MoSe6Te2W3 (Pmm2) was studied in HSE06@PBE, where its calculated energy gap equals 1.28 eV.
Mo3Rh4Ir (Cmm2) was studied in vdW-DF-cx, where its calculated energy gap equals 0.00 eV.
Within PBEsol, AgNa2Se4V (I-42m) is found to have a V/N of 23.9 A^3/atom.
Within PBEsol, Mg5Se4Te (Immm) is found to have a mh* (harmonic average over directions) of 0.420 m₀.
BrCl4InK4 (Cm) (biaxial ε∥ = +2.4%, (001) plane) was studied in AM05, where its mh* (harmonic average over directions) equals 1.091 m₀.
Within PBEsol, Cu2GdO8Y3 (Amm2) (-1% uniaxial deformation along [010]) is found to have a longest O bond length in the first coordination shell of 2.247 Å and a mean lateral strain ε_lat of 0.216 %.
Within MS-PBEl, Se2Zr3 (I4/mmm) (4.5 GPa) is found to have a density of states within about 0.2 eV of the Fermi energy of 0.411 states/eV per atom.
Within PBEsol+DMFT, iron platinum (Pmma) is found to have a max. long-lived d moment (PM state) of 2.425 μB and a largest equal-time local magnetic moment of any d shell of 2.730 μB.
Within PBEsol, CrMo2N4Ta (P-3m1) is found to have a V/N of 9.6 A^3/atom.
Within r2SCAN+D4, C6H6Ga2F2O4 (P-1) is found to have an electron effective mass of 1.31 m₀.
Within TM, CoFe2 (P-3m1) (biaxial ε∥ = -2.4%, (0001) plane) is found to have a density of states within about 0.2 eV of the Fermi energy of 0.572 states/eV per atom, a Fermi velocity averaged over the Fermi surface of 4.525 10⁵ m/s, a near-EF spin polarization of -36.42 % and a largest local spin magnetic moment μ_spin of 2.497 μB.
Within MS-B86bl, GdRuGe2 (P21/m) is found to have a net magnetization of 1.78 Bohr magnetons per atom.
AgCl6LaRb2 (Fm-3m) was studied in HSE06@PBE, where its calculated energy gap equals 4.88 eV.
W2RuAg (P4/mmm) was studied in PBEsol (remark: without LO-TO splitting), where its top zone-centre optical mode equals 225 1/cm.
AcLaSeTe3Tl2 (C2/m) (Cm configuration, 42% heteroatomic pairs) was studied in r2SCAN, where its V/N equals 38.2 A^3/atom.
Within MACE-MPA-0 (machine-learned potential), LaCuSn2 (Cmcm) is found to have a V/N of 24.8 A^3/atom.
Co4Pd3Pt2 (C2/m) was studied in PET-OMat-S (machine-learned potential), where its V/N equals 13.6 A^3/atom.
Ni5Ta (F-43m) was studied in r2SCAN, where its density of states within about 0.2 eV of the Fermi energy equals 0.691 states/eV per atom.
BBr4Na (Cmcm) was studied in PET-MAD-S 1.6 (machine-learned potential), where its V/N equals 30.9 A^3/atom.
Within r2SCAN+D3(BJ), C8H6O2 (P2_1/c) is found to have a calculated energy gap of 2.95 eV.
ClF5K3Rh (Cm) was studied in PBEsol, where its formation energy equals -2.19 eV/atom.
F6InSb (R-3) was studied in MGGAC, where its calculated lowest direct band-gap energy E_dir equals 4.023 eV.
Within MACE-MPA-0 (machine-learned potential), Fe5Pt3 (I-4m2) is found to have a bulk modulus of 185 GPa.
GeRe3 (Pm-3n) was studied in PBEsol, where its formation energy equals 0.48 eV/atom.
Within HSE06, Ti3Mo4 (I4/mmm) is found to have a bulk modulus of 187 GPa.
Within SOGGA, Ag2GaInSe4 (I-4) is found to have a V/N of 26.1 A^3/atom.
Cu3Ti (Pm-3m) was studied in r2SCAN, where its bulk modulus equals 139 GPa.
CNNb2 (P-3m1) (biaxial ε∥ = +1.5%, (10-10) plane) was studied in rev-vdW-DF2, where its density of states within about 0.4 eV of the Fermi energy equals 0.409 states/eV per atom.
C4H12F4O2S2Sn2 (P-1) was studied in r2SCAN+D3(BJ), where its unit-cell edge length a equals 5.572 Å, its c equals 7.805 Å, its D_calc equals 2.596 g/cm³, its average distance from each atom to its closest neighbor equals 1.384 Å, its minimum distance from S to its nearest neighbors equals 1.536 Å and its longest S bond length in the first coordination shell equals 1.536 Å. As measured, C4H12F4O2S2Sn2 (P-1) has a = 5.672, b = 7.76, c = 7.88 Å (single crystal, 100 K, single-crystal X-ray diffraction, on the paper's own axes).
HfNbCGe (P-3m1) (+1.2% biaxial strain in the (11-20) plane) was studied in r2SCAN, where its unit-cell edge length a equals 3.290 Å, its c equals 13.16 Å, its D_calc equals 9.690 g/cm³, its average distance from each atom to its closest neighbor equals 2.370 Å, its minimum distance from Ge to its nearest neighbors equals 2.771 Å and its longest Ge bond length in the first coordination shell equals 2.849 Å.
Within HSE06, Br2ClMn (Ama2) is found to have a net magnetization of 1.00 Bohr magnetons per atom.
Mo2Se8TaV (P3m1) (-1.5% uniaxial deformation along [11-20]) was studied in rev-vdW-DF2, where its V/N equals 20.6 A^3/atom.